DFT results

With WC, we obtain for the rock-salt titanium carbide(110) surface in Fm3̄m, #225 (9.1 Å film) (remark: doubtful: it includes the strain energy of another functional's geometry) a surface formation energy of 3.95 J/m2. Measurements on TiC (Fm-3m) find a mean surface energy of 1.19 J/m² (face).

With PBE, we obtain for the rock-salt lithium fluoride(110) surface (4.3 Å film) (remark: doubtful: it includes the strain energy of another functional's geometry) a surface formation energy of 0.79 J/m2. Experimentally, LiF (Fm-3m) has a surface energy of 0.34 J/m² (experimental).

Calculations on the Mo₄W(110) surface in I4/m, #87 (9.9 Å film) with EAM (force field) yield a surface formation energy of 2.47 J/m2.

With PBE0, we obtain for the neutral Cuᵢ defect in HfZnSb₂ in R3m, #160 (28-atom cell) a theoretical maximum gap around the Fermi energy of 1.312 eV, a theoretical ε(lowest unoccupied) − ε(highest occupied) of 1.312 eV and a largest atomic spin magnetic moment of 0.299 Bohr magnetons.

With PBE+D3(BJ), we obtain for a sheet of 3R-tungsten disulfide (4 layers) (remark: doubtful) an E_vac − E_VBM of 4.90 eV. In experiments on WS2 (R3m), the ionisation energy is 5.74 eV (film, 1 layer).

Calculations on P substituting for Se (site 4 of 6) in NbWSe3Te in Pm (8.33% P) with PBE+D3(BJ) yield a lattice parameter a of 5.884 Å, a unit cell dimension b of 3.364 Å, a length of lattice vector c of 13.03 Å, an average distance from the dopant site to its 3 nearest neighbors of 2.435 Å and a volumetric strain based on volume per atom of -0.519 %.

Calculations on the CdLaCsN₂(100) surface in Cmc2₁, #36 (5.6 Å film) with PBE yield a theoretical energy gap of 0.00 eV.

With r2SCAN, we obtain for the (111) face of purple gold (AuAl₂) (3.5 Å film) an average nearest-neighbour interatomic distance of 2.510 Å, an extent of the slab's atomic coordinates along the surface normal of 1.056 Å and a minimum interatomic distance of 2.510 Å.